Cs3Ta2As4O12Cl (P21/m), Ge_As by derived from HSE06, and from the study of a defect (r²SCAN, against HSE06's band edges) → ΔE between dopant acceptor level EA and nearest band edge 2.10 eV
BiAsO4 (bismuth orthoarsenate) (C2/c) by r²SCAN+rVV10 → volume 11.2 Å^3/atom; vs measured: BiAsO4 (P21/c): volume 13.35 Å³/atom (diffraction)
BaFeO2 (P4/mmm) by r²SCAN+U → net magnetic moment μ 0.00 Bohr magnetons per atom
Zn7Ni11AlCmO32 (Cm) by r²SCAN+U → formation enthalpy -1.25 eV/atom
Cs2Ca2BiSb (P4mm) by r²SCAN+rVV10 → volume 43.5 Å^3/atom
La3Si6N11 (P4bm), (001) slab by r²SCAN (remark: may be polar) → surface energy γ 2.06 J m⁻²
Bi2SnS4 (R-3m), V_Bi⁰ by r²SCAN → vacancy-induced change in total magnetic moment 0.97 Bohr magnetons
ordered Sn0.5Si0.5OF2 (Cmme) by G0W0 from r²SCAN → computed G₀W₀ gap 7.87 eV